Simulation summary

SnHfS2Se2 in P-3m1, on the lattice of SnPtS2Se2
functional: PBE+D3(BJ)
density of states within about 0.2 eV of the Fermi level: 0.068 states/eV per atom

MnPbO3 in R-3c, at 2.5 GPa
functional: r²SCAN
density of states within about 0.2 eV of the Fermi level: 0.258 states/eV per atom
spin polarisation near the Fermi level: 84.38 %
largest spin moment on one atom: 3.013 μB

HfNb2N3 in I4/mmm
functional: GGA-PBEsol
density of states within about 0.2 eV of the Fermi level: 0.412 states/eV per atom

bcc Fe in Im-3m
functional: r²SCAN
density of states within about 0.2 eV of the Fermi level: 0.751 states/eV per atom
mean Fermi velocity: 4.377 10⁵ m/s
spin polarisation near the Fermi level: -67.57 %
largest spin moment on one atom: 2.673 μB
experimental value: ordered moment 2.2 μB (for Fe, neutron scattering)

AuCu6 in R-3m
functional: LDA (VWN)
density of states within about 0.2 eV of the Fermi level: 0.299 states/eV per atom

CsCl-type FeAl, -2% biaxial strain in the (110) plane
functional: GGA-PBEsol
density of states within about 0.2 eV of the Fermi level: 1.028 states/eV per atom
mean Fermi velocity: 3.293 10⁵ m/s
spin polarisation near the Fermi level: -71.62 %
largest spin moment on one atom: 0.721 μB
energy relative to the unstrained cell: 12.98 meV/atom
experimental value: unstrained FeAl (Pm-3m): ordered moment 0 μB (for Fe)

Bi7As3 in Cm, monoclinic, -3% biaxial strain in the (010) plane
functional: r²SCAN
remark: doubtful
density of states within about 0.2 eV of the Fermi level: 0.140 states/eV per atom

TaSn2S3Se3 in P3m1, trigonal
functional: GGA-PBE
density of states within about 0.2 eV of the Fermi level: 0.243 states/eV per atom

PtCo5Si3 in Amm2, orthorhombic
functional: DFT-LDA
density of states within about 0.2 eV of the Fermi level: 1.106 states/eV per atom
spin polarisation near the Fermi level: -43.72 %
largest spin moment on one atom: 0.832 μB

ThLa in Pm-3m, cubic
functional: WC
density of states within about 0.2 eV of the Fermi level: 2.249 states/eV per atom
mean Fermi velocity: 3.313 10⁵ m/s

Sr2TiNbO6 in I4/m, tetragonal, -3% biaxial strain in the (001) plane
functional: r2SCAN+rVV10
density of states within about 0.2 eV of the Fermi level: 0.217 states/eV per atom

CeZnCuO4 in I4mm, tetragonal
functional: LAK
density of states within about 0.2 eV of the Fermi level: 0.120 states/eV per atom